Crystal; Symmetry; Case; Method; Remark; Maximum zone-center phonon frequency (no LO-TO splitting) [cm⁻¹]; observed
SrLaZnNbO6; P1; -; r²SCAN; "doubtful; without LO-TO splitting"; 770; -
GaAl₂N₃; I4/mmm; -; PBEsol; without LO-TO splitting; 709; -
27R-SiC; R3m; -3% uniaxial strain along [1-100]; non-SCC DFTB (tight binding); without LO-TO splitting; 893; unstrained SiC (3-layer polytype, F-43m): highest zone-centre phonon 795 cm⁻¹ (Raman)
Mg₂CdHgZn₂Te₆; P2; -; r²SCAN; without LO-TO splitting; 264; -
BAl₄AsSb₄; R3m; -; r²SCAN; without LO-TO splitting; 552; -
PtAgCu₂; I4/mmm; -; EAM (force field); without LO-TO splitting; 238; -
ilmenite-type LiNbO₃; -; +3% shear strain between [1-100] and [11-20]; PET-OMat-S (machine-learned potential); without LO-TO splitting; 753; unstrained LiNbO3 (R-3): highest zone-centre phonon 738 cm⁻¹ (powder, Raman scattering)
SrBr2; Fm-3m; on the lattice of BaBr2; HSE06; without LO-TO splitting; 89; -
AuInSn; P4/nmm; -; PBEsol; without LO-TO splitting; 155; -
Re₃SnGe₂; P6/mmm; on the lattice of Mn3SnGe2; r²SCAN; without LO-TO splitting; 337; -
Sc₂CF₂; R-3m; -; PET-MAD-S 1.6+D3(BJ) (machine-learned potential); without LO-TO splitting; 685; -
ZnSc₄P₄S; R3m; -; HSE06; without LO-TO splitting; 407; -
ScInW₂N₆; Pm; -2% biaxial strain in the (100) plane; SevenNet-0 (machine-learned potential); without LO-TO splitting; 840; -
CuZn₂Ga; Pmm2; -; HSE06; without LO-TO splitting; 218; -
TiRh3; Pm-3m; +1.5% uniaxial strain along [111]; HSE03; without LO-TO splitting; 239; -
Sr2IrH5; I4mm; +2.4% uniaxial strain along [001]; HSE06; without LO-TO splitting; 2001; -
TaPd₅; Cmmm; +0.8% biaxial strain in the (010) plane; MACE-MPA-0 (machine-learned potential); without LO-TO splitting; 199; -
Li2GeTe3; Imm2; -; PBEsol; without LO-TO splitting; 340; -
Sc₃AgZn₃Si₂; P-62m; -; PBEsol; without LO-TO splitting; 330; -
PbSi₃CGe₃; Amm2; -; r²SCAN; without LO-TO splitting; 605; -
YNbO₄; F-43m; -; PBEsol; without LO-TO splitting; 948; YNbO4 (M fergusonite (monoclinic), C2/c): highest zone-centre phonon 815 cm⁻¹ (powder, Raman-active modes only, Raman spectroscopy)
ZnBe₄Se₂Te₃; I-4m2; -; r²SCAN; without LO-TO splitting; 540; -
Cd₂Sn₃O₈; C2/m; -; HSE06; without LO-TO splitting; 668; -
ScZr₄TiSi₄; P4/m; -; PBEsol; without LO-TO splitting; 413; -